Simulation summary

[HISS+SOC] W3Cr5 in P4/mmm, fixed V3Cr5 cell: density of states N(E) averaged over approximately EF ± 0.2 eV = 0.333 states/eV per atom
[TASK] ordered Cd0.375Zn0.625S in P3m1: calculated lowest direct bandgap = 2.845 eV
[r2SCAN+rVV10] InS in Fmm2: calculated band gap = 1.28 eV; vs experiment: InS (orthorhombic, Pnnm): band gap = 1.9 eV
[DFT-PBEsol] CrNi in P4/mmm: frequency of the lowest Γ-point optical mode (negative values denote imaginary frequencies) = 206.2 cm-1
[PET-OMat-S (machine-learned potential)] SrAl2S4 in I422, -0.8% biaxial strain in the (110) plane: frequency of the lowest Γ-point optical mode (negative values denote imaginary frequencies) = 54.00 cm-1
[DFT-HSE06] Sr4Te3 in R-3m, at a pressure of 2 GPa: volume = 38.6 Å³ per atom
[DFT-HSE06] GaAlBP3 in P3m1: calculated band gap = 1.68 eV
[SevenNet-0 (machine-learned potential)] Tl3GaP4 in Pm: modulus of rigidity (Hill average) = 21.33 GPa, aggregate Young's modulus Y (VRH) = 56.74 GPa, Poisson's ratio (Hill) = 0.330, longitudinal sound velocity vl (polycrystalline) = 3.683 km/s, polycrystalline transverse sound velocity = 1.855 km/s, elastic Debye temperature θD = 206.4 K
[DFT-PBEsol] Li3TaO4 in C2/m, +1% isotropic strain within the (001) plane: static εr = 42.4
[PET-OMat-S (machine-learned potential)] LaNiSb in F-43m: longitudinal sound velocity vl (polycrystalline) = 4.271 km/s, polycrystalline transverse sound velocity = 2.294 km/s, elastic Debye temperature θD = 263.8 K
[HISS] SbSO in I4/mmm, +2% [110] uniaxial strain: frequency of the lowest Γ-point optical mode (negative values denote imaginary frequencies) = -159.4 cm-1
[PET-OMat-S (machine-learned potential)] LaNdRh4Pt6 in Immm: volume = 18.3 Å³ per atom
[rSCAN] CaBeSe2 in I-42d (remark: doubtful: it includes the strain energy of another functional's geometry): ΔEf = -1.43 eV/atom
[DFT-PBEsol] Cs2LaBiS4 in P2/m, fixed Cs2LaBiSe4 cell: frequency of the lowest Γ-point optical mode (negative values denote imaginary frequencies) = -44.15 cm-1, average ε∞ = 5.946, long-wavelength index of refraction (isotropic average) = 2.438
[DFT-PBEsol] Al5N2As3 in Imm2: frequency of the lowest Γ-point optical mode (negative values denote imaginary frequencies) = 85.98 cm-1
[DFT-PBEsol] LuRhH6 in R-3m: stiffness matrix element C13 = 52.46 GPa, stiffness matrix element C33 = 142.8 GPa, stiffness matrix element C44 = 39.00 GPa, Poisson's ratio (Hill) = 0.263, longitudinal sound velocity vl (polycrystalline) = 4.493 km/s, polycrystalline transverse sound velocity = 2.547 km/s
[optPBE-vdW] ZrPd3 in Pm-3m: frequency of the lowest Γ-point optical mode (negative values denote imaginary frequencies) = 129.1 cm-1
[PET-OMat-S (machine-learned potential)] VGeO4 in I-4: frequency of the lowest Γ-point optical mode (negative values denote imaginary frequencies) = 116.2 cm-1
[N12-SX] La4N2Se3 in C2/c: calculated band gap = 2.44 eV
[DFT-r2SCAN] MgNbAl4 in F-43m: frequency of the lowest Γ-point optical mode (negative values denote imaginary frequencies) = 113.1 cm-1
[MACE-MPA-0 (machine-learned potential)] TiNbVW in F-43m, at 3 GPa: volume = 15.7 Å³ per atom
[DFT-PBEsol] Ti2SiN in P63/mmc: room-temperature resistivity = 11.9 micro-ohm cm
[DFT-r2SCAN] orthorhombic LaScO3, -1.2% [010] uniaxial strain: calculated band gap = 4.47 eV; vs experiment: unstrained LaScO3 (Pnma): band gap = 6.0 eV (onset of optical conductivity)
[DFT-PBEsol] TiWPtAl3 in Amm2, -3% [010] uniaxial strain: frequency of the lowest Γ-point optical mode (negative values denote imaginary frequencies) = 106.8 cm-1
[DFT (LDA)] In2Ga2AlP5 in Imm2: mh* (harmonic average over directions) = 0.206 m0
[DFT-HSE06] CdPbTeO6 in P312, fixed CdSnTeO6 cell: frequency of the lowest Γ-point optical mode (negative values denote imaginary frequencies) = 66.60 cm-1
[DFT-HSE06] SrCuGe3 in I4mm, on the lattice of SrPtGe3 (remark: doubtful: differences from other cells or methods may come from unequal k-meshes, smearings or other settings; without LO-TO splitting): ω_max(Γ) = 222 cm-1
[DFT-r2SCAN] Ca2C4N4Se3S in P1: calculated band gap = 3.43 eV
[DFT-HSE06] Ag2ZnBr4 in I-4: calculated band gap = 3.36 eV
[DD-RSH-CAM] PbTe in P63/mmc: calculated band gap = 1.57 eV; vs experiment: PbTe (phase not stated): band gap = 0.3 eV (thermal gap from high-temperature conductivity, approximate, intrinsic conductivity slope)
[PET-OMat-S (machine-learned potential)] Mg2Hg2ZnS5 in Cm: bulk modulus B0 = 55 GPa
[PET-OMat-S (machine-learned potential)] Al4B2N4AsP in Cm: modulus of rigidity (Hill average) = 93.22 GPa, aggregate Young's modulus Y (VRH) = 235.1 GPa, Poisson's ratio (Hill) = 0.261, empirically predicted hardness HV = 14.08 GPa, longitudinal sound velocity vl (polycrystalline) = 9.098 km/s, polycrystalline transverse sound velocity = 5.175 km/s